Simulation summary

## In3Ga2P4As (Imm2)
DFT-HSE06 results
a-axis lattice constant: 4.063 Å
lattice parameter b: 4.073 Å
c lattice constant: 29.01 Å
crystallographic density Dx: 4.723 g/cm^3
mean nearest-neighbour distance: 2.467 Å
distance from indium to the closest atom in its first coordination shell: 2.536 Å

## LiAgGa2Se4 (I-4)
DFT-r2SCAN results
a-axis lattice constant: 5.949 Å
c lattice constant: 10.90 Å
crystallographic density Dx: 4.908 g/cm^3
mean nearest-neighbour distance: 2.463 Å

## LaIrZn (P-6m2, No. 187)
DFT-r2SCAN results
a-axis lattice constant: 4.333 Å
c lattice constant: 4.057 Å
crystallographic density Dx: 9.985 g/cm^3
mean nearest-neighbour distance: 2.741 Å

## A15 Ta3Au (Pm-3n)
DFT-r2SCAN results
a-axis lattice constant: 5.210 Å
crystallographic density Dx: 17.37 g/cm^3
mean nearest-neighbour distance: 2.682 Å
distance from gold to the closest atom in its first coordination shell: 2.913 Å
longest center-to-vertex distance in the Au coordination polyhedron: 2.913 Å
experiment: a = 5.222 Å (Cr3Si type)

## Mo6IrPt (P4/mmm)
DFT-r2SCAN results
a-axis lattice constant: 3.946 Å
c lattice constant: 7.865 Å
crystallographic density Dx: 13.05 g/cm^3
mean nearest-neighbour distance: 2.778 Å

## CsCaP (P4/nmm, No. 129), +1% biaxial strain in the (001) plane
DFT-r2SCAN results
a-axis lattice constant: 5.134 Å
c lattice constant: 8.034 Å
crystallographic density Dx: 3.199 g/cm^3
mean nearest-neighbour distance: 3.158 Å
distance from phosphorus to the closest atom in its first coordination shell: 2.907 Å
longest center-to-vertex distance in the P coordination polyhedron: 2.907 Å

## SeICl (P1, No. 1)
r2SCAN+D3(BJ) results
a-axis lattice constant: 5.658 Å
lattice parameter b: 6.065 Å
c lattice constant: 6.511 Å
crystallographic density Dx: 3.651 g/cm^3
mean nearest-neighbour distance: 2.461 Å
mean shortest distance from Cl to any other atom: 2.495 Å

## InBNP (P3m1, No. 156), at 7.5 GPa
DFT-HSE06 results
a-axis lattice constant: 3.288 Å
c lattice constant: 5.599 Å
crystallographic density Dx: 5.404 g/cm^3
mean nearest-neighbour distance: 1.794 Å
distance from boron to the closest atom in its first coordination shell: 1.523 Å
longest center-to-vertex distance in the B coordination polyhedron: 1.523 Å

## Mo3Cr (Immm, No. 71)
DFT-r2SCAN results
a-axis lattice constant: 3.086 Å
lattice parameter b: 4.364 Å
c lattice constant: 8.704 Å
crystallographic density Dx: 9.626 g/cm^3
mean nearest-neighbour distance: 2.656 Å
distance from molybdenum to the closest atom in its first coordination shell: 2.650 Å

## delta′-niobium(III) nitride (P63/mmc, No. 194), +1% biaxial strain in the (11-20) plane
DFT-r2SCAN results
a-axis lattice constant: 2.988 Å
c lattice constant: 5.636 Å
crystallographic density Dx: 8.218 g/cm^3
mean nearest-neighbour distance: 2.218 Å
distance from nitrogen to the closest atom in its first coordination shell: 2.218 Å
longest center-to-vertex distance in the N coordination polyhedron: 2.229 Å
experiment: unstrained NbN (hexagonal): density = 8.4 g/cm³; unstrained NbN (hexagonal, P63/mmc): a = 2.968, c = 5.548 Å

## Hf4IrAu (P4/mmm), +3% uniaxial strain along [001]
DFT-r2SCAN results
a-axis lattice constant: 3.208 Å
c lattice constant: 11.47 Å
crystallographic density Dx: 15.52 g/cm^3
mean nearest-neighbour distance: 2.910 Å
distance from gold to the closest atom in its first coordination shell: 2.981 Å
longest center-to-vertex distance in the Au coordination polyhedron: 3.208 Å

## gold monosulfide (AuS) (C2/m, No. 12)
HSE06+D3 results
a-axis lattice constant: 8.411 Å
lattice parameter b: 3.500 Å
c lattice constant: 6.306 Å
crystallographic density Dx: 8.406 g/cm^3
mean nearest-neighbour distance: 2.307 Å
β angle of the conventional unit cell: 102.9 °

## silicon(IV) oxide (SiO2) (I-42d, No. 122)
DFT-r2SCAN results
a-axis lattice constant: 4.946 Å
c lattice constant: 7.314 Å
crystallographic density Dx: 2.230 g/cm^3
mean nearest-neighbour distance: 1.613 Å
distance from silicon to the closest atom in its first coordination shell: 1.613 Å
longest center-to-vertex distance in the Si coordination polyhedron: 1.613 Å
experiment: a = 5.07, c = 7.17 Å (β-cristobalite); SiO2 (amorphous): density = 2.27 g/cm³ (300 K)

## ordered Hg0.2Zn0.8Te (I-4m2, No. 119), at 2 GPa
DFT-HSE06 results
a-axis lattice constant: 4.339 Å
c lattice constant: 30.84 Å
crystallographic density Dx: 6.292 g/cm^3
mean nearest-neighbour distance: 2.647 Å
distance from mercury to the closest atom in its first coordination shell: 2.779 Å
longest center-to-vertex distance in the Hg coordination polyhedron: 2.779 Å

## CaAgRhH6 (F-43m, No. 216)
DFT-r2SCAN results
a-axis lattice constant: 7.012 Å
crystallographic density Dx: 4.950 g/cm^3
mean nearest-neighbour distance: 1.836 Å

## NaMgAsO4 (I-4), at 20 GPa
DFT-r2SCAN results
a-axis lattice constant: 5.128 Å
c lattice constant: 5.965 Å
crystallographic density Dx: 3.943 g/cm^3
mean nearest-neighbour distance: 1.765 Å
distance from sodium to the closest atom in its first coordination shell: 2.106 Å
longest center-to-vertex distance in the Na coordination polyhedron: 2.106 Å

## CaGaH5 (P21, No. 4)
DFT-r2SCAN results
a-axis lattice constant: 4.612 Å
lattice parameter b: 3.990 Å
c lattice constant: 8.042 Å
crystallographic density Dx: 2.577 g/cm^3
β angle of the conventional unit cell: 90.03 °
longest center-to-vertex distance in the H coordination polyhedron: 2.548 Å

## V5Pd (Cmmm, No. 65)
DFT-r2SCAN results
a-axis lattice constant: 4.376 Å
lattice parameter b: 12.28 Å
c lattice constant: 3.000 Å
crystallographic density Dx: 7.442 g/cm^3
mean nearest-neighbour distance: 2.498 Å
distance from vanadium to the closest atom in its first coordination shell: 2.459 Å

## TmBi2O4I (P4/mmm)
DFT-PBEsol results
a-axis lattice constant: 3.872 Å
c lattice constant: 9.511 Å
crystallographic density Dx: 9.056 g/cm^3
mean nearest-neighbour distance: 2.416 Å
experiment: a = 3.883, c = 9.554 Å (diffraction)

## Ti2CuAg3 (P-6m2, No. 187), -1.5% biaxial strain in the (11-20) plane
DFT-r2SCAN results
a-axis lattice constant: 4.521 Å
c lattice constant: 5.246 Å
crystallographic density Dx: 8.523 g/cm^3
mean nearest-neighbour distance: 2.579 Å
distance from copper to the closest atom in its first coordination shell: 2.607 Å
longest center-to-vertex distance in the Cu coordination polyhedron: 2.942 Å

## IrAl5 (Pmmm, No. 47), +0.8% biaxial strain in the (010) plane
DFT-r2SCAN results
a-axis lattice constant: 2.884 Å
lattice parameter b: 3.765 Å
c lattice constant: 8.307 Å
crystallographic density Dx: 6.022 g/cm^3
mean nearest-neighbour distance: 2.675 Å
distance from iridium to the closest atom in its first coordination shell: 2.699 Å

## AgSrAs (P4/nmm)
DFT-HSE06 results
a-axis lattice constant: 4.468 Å
c lattice constant: 7.411 Å
crystallographic density Dx: 6.071 g/cm^3
mean nearest-neighbour distance: 2.970 Å
average distance between Ag and its 4 nearest neighbours: 2.844 Å

## YAu2Si2 (I4/mmm, No. 139)
DFT-r2SCAN results
a-axis lattice constant: 4.245 Å
c lattice constant: 10.19 Å
crystallographic density Dx: 9.746 g/cm^3
mean nearest-neighbour distance: 2.576 Å
experiment: a = 4.23, c = 10.18 Å (ThCr2Si2 type, X-ray powder diffraction)

## Mg3CdTeS3 (R3m), +0.5% uniaxial strain along [11-20]
DFT-r2SCAN results
a-axis lattice constant: 8.365 Å
c lattice constant: 10.17 Å
crystallographic density Dx: 3.295 g/cm^3
mean nearest-neighbour distance: 2.524 Å
distance from magnesium to the closest atom in its first coordination shell: 2.481 Å
longest center-to-vertex distance in the Mg coordination polyhedron: 2.718 Å